Computed values

We ran r2SCAN+U on NaMnWBr6 (P312) and found that its mean atomic volume is 30 A^3/atom.
We ran r2SCAN+rVV10 on KNaSb2S4 (P1) and found that its mean atomic volume is 26 A^3/atom.
We ran r2SCAN on Mn2Ir4CuGa (R-3m) and found that its mean atomic volume is 14 A^3/atom.
We ran r2SCAN on TiTaB6 (Cm) and found that its mean atomic volume is 8 A^3/atom.
When V3PtC (Pm-3m) is calculated with r2SCAN, the mean atomic volume is 12 A^3/atom.
We ran r2SCAN on iron(III) hydroxide (Fe(OH)3) (R3c) and found that its mean atomic volume is 8 A^3/atom.
When Rb3CeF6 (Fm-3m) is calculated with r2SCAN, the mean atomic volume is 24 A^3/atom.
We ran r2SCAN on MgZrPd2 (Fm-3m) and found that its mean atomic volume is 17 A^3/atom.
We ran r2SCAN on Li7N2F (Cm) and found that its mean atomic volume is 11 A^3/atom.
We ran r2SCAN+rVV10 on MgBe2N2 (P-3m1) and found that its mean atomic volume is 8 A^3/atom. Measurements on MgBe2N2 (P-3m1) find a volume of 7.70 Å³/atom (diffraction).
We ran r2SCAN+U on Nb2VO6 (P21/c) and found that its mean atomic volume is 12 A^3/atom.
When Ag2NiF4 (I4/mmm) is calculated with r2SCAN+rVV10, the mean atomic volume is 13 A^3/atom.
When Ca2CuZn2SbAs2 (P63/mmc) is calculated with HSE06, the mean atomic volume is 22 A^3/atom.
We ran PBE on BaInSi (P3m1) and found that its mean atomic volume is 31 A^3/atom.
When Cr2O3(AsO4) (P-1) is calculated with r2SCAN+U, the mean atomic volume is 13 A^3/atom.
When AlCrVS4 (Pmc21) is calculated with r2SCAN, the mean atomic volume is 19 A^3/atom.
When W3CP (Cmcm) is calculated with r2SCAN, the mean atomic volume is 13 A^3/atom.
When SbAsBr5F3 (P-1) is calculated with r2SCAN+D4, the mean atomic volume is 28 A^3/atom.
When Li2PdTe2 (P-3m1) is calculated with r2SCAN+rVV10, the mean atomic volume is 22 A^3/atom.
When cesium orthoborate (Cs3BO3) (Cmcm) (spin-paired calculation) is calculated with PBE, the mean atomic volume is 27 A^3/atom.
When V2Co3RhGa2 (P42/mcm) is calculated with PBE, the mean atomic volume is 13 A^3/atom.
When Cs6Cu3Cl10 (C2) is calculated with r2SCAN+rVV10, the mean atomic volume is 29 A^3/atom.
When Ni9Bi (P-3) is calculated with r2SCAN, the mean atomic volume is 13 A^3/atom.
We ran r2SCAN on Ba2CoNbO6 (Fm-3m) and found that its mean atomic volume is 13 A^3/atom.